DFT results

According to PBEsol+DMFT, Co3GaVSe8 [R3m] has a largest long-lived d-shell local moment in the paramagnetic state of 0.212 μB, a maximum instantaneous local moment of a d shell of 1.812 μB and a quasiparticle mass enhancement factor m*/m_b of 1.305.

At the HSE06+D3 level, SrBi2O4 [R-3m] shows a theoretical minimum direct energy gap of 3.850 eV, a c11 of 120.6 GPa, a c12 of 98.45 GPa, a c13 of 13.41 GPa, a c33 of 31.64 GPa and a c44 of 0.24 GPa.

At the r²SCAN level, Ni5CuSb2 [R-3m] shows a V/N of 12.8 A^3/atom.

At the HSE level, tetragonal intermetallic WPt4Ag3 [I4/mmm, No. 139] (constrained to the WPt4Cu3 lattice) shows an average DOS within approximately ±0.2 eV of the Fermi level of 0.299 states/eV per atom.

At the GGA-PBEsol level, orthorhombic MgCu2SiSe4 [Pmn21, No. 31] ((010)-plane biaxial strain: +4.5%, cell clamped out of plane) shows a strain energy of 37.68 meV per atom and a direction-averaged in-plane stress σ_ip (positive for tension) of 5.698 GPa.

According to r²SCAN, tetragonal In2Al2PSb3 [P-4m2, No. 115] has a c13 of 39.91 GPa, a c33 of 81.42 GPa, a c44 of 38.20 GPa, a ν_VRH of 0.265, an empirically predicted hardness H_V of 4.516 GPa and a polycrystalline longitudinal sound velocity of 4.447 km/s.

At the CHGNet 0.3.0+D3(BJ) (machine-learned potential) level, monoclinic C4H11NO2 [P21/c, No. 14] (external pressure of 4.5 GPa) shows a V/N of 5.9 A^3/atom. As measured, C4H11NO2 (P21/c) at ambient pressure has a volume of 7.95 Å³/atom (200 K, diffraction).

At the SCAN level, tetragonal gold tin antimonide Au4Sn3Sb [I4/mmm, No. 139] shows an average DOS within approximately ±0.2 eV of the Fermi level of 0.416 states/eV per atom.

According to SOGGA11, Ba2UMnO6 [Fm-3m] has a magnetization M of 0.50 μB per atom.

According to MACE-MPA-0 (machine-learned potential), monoclinic intermetallic Fe3Ni7 [C2/m, No. 12] has a formation energy from the elements of -0.07 eV atom⁻¹.

At the GGA-PBEsol level, rhombohedral Ge3ZnS3Se [R3m, No. 160] shows a D_calc of 5.051 g/cm³, an average nearest-neighbor distance of 2.632 Å, a cell parameter a of 3.779 Å, a lattice parameter c of 36.56 Å and a Ge-site bond length averaged over the 6 nearest neighbours of 2.695 Å.

According to GGA-PBEsol, monoclinic PtI2Br [C2/c, No. 15] (-2% (001) biaxial strain) (remark: doubtful: it relaxed to a cell whose proportions differ from the given one's by over 8%) has a V/N of 29.9 A^3/atom.

At the vdW-DF3-opt1 level, orthorhombic intermetallic Ta3VCo2 [Fmm2, No. 42] shows an average DOS within approximately ±0.2 eV of the Fermi level of 0.930 states/eV per atom.

According to HSE12s, NaUO4 [R-3m] (+1.2% biaxial strain in the (0001) plane) has a V/N of 13.3 A^3/atom. Experimentally, unstrained NaUO4 (R-3m) has a volume of 13.28 Å³/atom (diffraction).

At the HSE level, monoclinic scandium indium oxide ScInO3 [P2/m, No. 10] shows a theoretical minimum direct energy gap of 3.091 eV.

At the HSE level, cubic lithium tantalum ruthenium silicide LiTaRuSi [F-43m, No. 216] shows a theoretical electronic band gap of 1.12 eV.

At the r²SCAN level, monoclinic AgAlSTe [C2, No. 5] (C2 configuration) shows a formation energy from the elements of -0.63 eV atom⁻¹.

According to revTPSS, tetragonal Zn2SnSiAs4 [I-4, No. 82] (remark: doubtful: it includes the strain energy of another functional's geometry) has a formation energy from the elements of -0.14 eV atom⁻¹.

At the HSE06+D3(BJ) level, TaW3S7Te [P3m1] shows a theoretical electronic band gap of 0.00 eV.

At the r²SCAN level, Ta2NbSiC4 [P3m1] shows a D_calc of 8.392 g/cm³, an average nearest-neighbor distance of 2.009 Å, a cell parameter a of 3.304 Å, a lattice parameter c of 11.11 Å and a Nb-site bond length averaged over the 4 nearest neighbours of 2.084 Å.

At the r²SCAN+rVV10 level, tetragonal tin scandium telluride SnSc2Te4 [I-4m2, No. 119] (remark: doubtful: it includes the strain energy of another functional's geometry) shows a formation energy from the elements of -0.99 eV atom⁻¹.

At the PET-MAD-S 1.6 (machine-learned potential) level, Sr2BaPBi [P4/mmm] shows a G_H of 21.87 GPa, an isotropic Young's modulus in the Voigt–Reuss–Hill (VRH) scheme of 52.51 GPa, a c11 of 76.91 GPa, a c12 of 8.52 GPa, a c13 of 4.23 GPa and a c33 of 75.45 GPa.

According to r²SCAN, tetragonal lanthanum rhodium gallium silicide LaRhGa4Si2 [P4/mmm, No. 123] (constrained to the LaRhAl4Si2 lattice) has a K_0 of 103 GPa.

According to r²SCAN, monoclinic In4AlN3As2 [Cm, No. 8] (constrained to the In4AlN3P2 lattice) has an average nearest-neighbor distance of 2.145 Å and an As-site bond length averaged over the 4 nearest neighbours of 2.530 Å.